gamma-potassium nitrate, uniaxially strained by +3% along [1$\bar{1}$00] | PET-OMAD-S+D3(BJ) (machine-learned potential) | volume 15 Å³ per atom; vs experiment: unstrained KNO3 (R3m): volume 15.04 Å³/atom (123 K, diffraction)
InGaAl2N4 (P-42m) | DFT (r2SCAN) | volume 12 Å³ per atom
Ag2Li4BiSb (P4/nmm) | DFT (LDA) | volume 17 Å³ per atom
Ga$_3$AlP$_3$Sb (No. 38) | PET-MAD-S 1.6 (machine-learned potential) | volume 22 Å³ per atom
B2 nickel monoaluminide (No. 221), uniaxially strained by +3.6% along [001] | MACE-MPA-0 (machine-learned potential) | volume 12 Å³ per atom; vs experiment: unstrained NiAl (Pm-3m): volume 11.96 Å³/atom (diffraction)
Ge$_3$Si$_5$ (No. 38) | DFT-PBE | volume 22 Å³ per atom
cubic CaTiO3 (Pm-3m) | SevenNet-0 (machine-learned potential) | volume 12 Å³ per atom; vs experiment: CaTiO3 (Pnma): volume 11.18 Å³/atom (diffraction)
Mo$_3$WS$_8$ (No. 44), ε$_{biax}$ = +0.5% in the (010) plane | PET-OMAD-S+D3(BJ) (machine-learned potential) | volume 16 Å³ per atom
OsRu$_3$Sb$_8$ (No. 12) | PET-OMat-S (machine-learned potential) | volume 22 Å³ per atom
CoAg (No. 187), ferromagnetic | DFT-PBE | volume 15 Å³ per atom
SnSiGe$_2$ (No. 160) | DFT-PBE | volume 26 Å³ per atom
CoAgAl$_2$ (No. 123), ε$_{biax}$ = -1.2% in the (001) plane | DFT (LDA) | volume 13 Å³ per atom